{"compound": "Rb₂TaSBr₅", "space_group": "No. 107", "system": "constrained to the Cs₂TaSBr₅ lattice", "method": "r2SCAN", "average ε∞": 3.239, "isotropically averaged refractive index n(λ → ∞)": 1.800, "signed birefringence (nε − nω)": 0.003}
{"compound": "In₂SSe₂", "space_group": "No. 44", "method": "PBEsol", "remark": "doubtful", "average ε∞": 7.832, "average κL at 300 K [W/mK]": 2.746, "orientation-averaged phonon thermal conductivity at 300 K for isotopically pure material [W/mK]": 2.783, "isotropically averaged refractive index n(λ → ∞)": 2.799}
{"compound": "Pb₂AlNbO₆", "space_group": "No. 225", "method": "GAM", "average ε∞": 6.451, "isotropically averaged refractive index n(λ → ∞)": 2.540, "signed birefringence (nε − nω)": 0.000}
{"compound": "Cs₂Sr₂PBi", "space_group": "No. 99", "system": "+3% (100) biaxial strain", "method": "r2SCAN", "remark": "doubtful", "average ε∞": 5.701, "isotropically averaged refractive index n(λ → ∞)": 2.388}
{"compound": "RbGaCl₃", "space_group": "No. 12", "method": "r2SCAN", "average ε∞": 2.523, "isotropically averaged refractive index n(λ → ∞)": 1.588}
{"compound": "TlCdInBr₆", "space_group": "No. 149", "method": "PBEsol", "average ε∞": 4.229, "isotropically averaged refractive index n(λ → ∞)": 2.057}
{"compound": "CdMg3S2Te2", "space_group": "Pm", "method": "PBEsol", "remark": "doubtful", "average ε∞": 5.603, "isotropically averaged refractive index n(λ → ∞)": 2.367}
{"compound": "Mg₂AgInSe₄", "space_group": "No. 121", "system": "+0.75% (100) biaxial strain", "method": "PBEsol", "remark": "doubtful", "average ε∞": 6.719, "isotropically averaged refractive index n(λ → ∞)": 2.592}
{"compound": "HfSi₃C₄", "space_group": "No. 115", "method": "PBEsol", "remark": "doubtful", "average ε∞": 9.730, "isotropically averaged refractive index n(λ → ∞)": 3.119}
{"compound": "LiGaSe₂ (lithium gallium selenide)", "space_group": "No. 122", "method": "SOGGA", "average ε∞": 5.976, "isotropically averaged refractive index n(λ → ∞)": 2.445, "signed birefringence (nε − nω)": 0.101}
{"compound": "ilmenite-type NaNbO3", "space_group": "R-3", "method": "AM05", "average ε∞": 3.974, "isotropically averaged refractive index n(λ → ∞)": 1.993, "signed birefringence (nε − nω)": -0.426}
{"compound": "n = 2 Ruddlesden–Popper Sr₃Ti₂O₇", "system": "+0.8% (001) biaxial strain", "method": "AK13", "average ε∞": 4.859, "isotropically averaged refractive index n(λ → ∞)": 2.204, "signed birefringence (nε − nω)": -0.042, "measured": "unstrained Sr3Ti2O7 (I4/mmm): electronic permittivity 4.7 (powder, infrared reflectivity fit)"}
{"compound": "Cs₃NbO₂S₂", "space_group": "No. 44", "method": "r2SCAN", "average ε∞": 2.905, "isotropically averaged refractive index n(λ → ∞)": 1.704}
{"compound": "Ag2ScF5", "space_group": "Immm", "system": "at 6 GPa", "method": "N12", "average ε∞": 2.964, "isotropically averaged refractive index n(λ → ∞)": 1.722}
{"compound": "AuCu2VSe4", "space_group": "P-42m", "method": "PBEsol", "remark": "doubtful", "average ε∞": 9.374, "isotropically averaged refractive index n(λ → ∞)": 3.062}
{"compound": "Li₂BaSrSb₂", "space_group": "No. 115", "method": "r2SCAN", "average ε∞": 6.341, "isotropically averaged refractive index n(λ → ∞)": 2.518}